Computed values

crystal  symmetry  case  theory  remark  result  lab value
trigonal RuIr<sub>2</sub>Ag  P3m1, No. 156  -  MACE-MPA-0 (machine-learned potential)  -  bulk modulus 237 GPa  -
CsCd2BO3Cl2  R32  -  HSE06+BSE  -  binding energy of the lowest direct exciton 1.172 eV; energy of the lowest bright exciton 3.768 eV; refractive index at 589 nm with excitons 1.719  -
zinc blende CdSe  -  -  hybrid DFT (HSE06)  -  theoretical band gap 1.53 eV  band gap = 1.7 eV (zincblende, 300 K)
La2AsS  P4/mmm  -  DFT (r2SCAN)  without LO-TO splitting  top optical phonon 223 cm⁻¹  -
tetragonal Mg<sub>2</sub>NbPd<sub>3</sub>  P4/mmm, No. 123  -  N12  -  energy of formation -0.52 eV per atom  -
rhombohedral Nb<sub>3</sub>V<sub>3</sub>AlSn  R3, No. 146  -  DFT-PBEsol  -  energy of formation -0.13 eV per atom  -
monoclinic ZrMo<sub>2</sub>O<sub>8</sub>  C2/c, No. 15  ε = -2.4% along [010], all other strain components zero  DFT-PBEsol  -  lowest optical phonon at the zone centre (negative if imaginary) 57.19 cm⁻¹; mean electronic relative permittivity 5.072; long-wavelength refractive index (mean over directions) 2.252  -
monoclinic Cd<sub>2</sub>SnSe<sub>2</sub>Te  C2/m, No. 12  -  DFT (LDA)  -  theoretical band gap 0.00 eV  -
BiGaSO6  P312  -  r2SCAN0  -  theoretical band gap 4.70 eV  -
trigonal CaMg<sub>2</sub>P<sub>2</sub>  P-3m1, No. 164  ε = -3.6% along [0001], all other strain components zero  B3PW91  -  theoretical smallest direct gap 3.624 eV; energy relative to the unstrained cell 9.795 meV/atom; uniaxial stress, positive in tension -3.964 GPa  -
BiNbO4  I41/amd  -  DFT-PBEsol  without LO-TO splitting  top optical phonon 866 cm⁻¹  BiNbO4 (Pnna): highest zone-centre phonon = 894 cm⁻¹ (powder, Raman scattering at room temperature)
Li3Co4Ni2Ge3  Imm2  -  DFT-PBEsol  -  longitudinal speed of sound in a polycrystal 6.228 km/s; transverse speed of sound in a polycrystal 3.576 km/s; elastic Debye temperature 537.6 K  -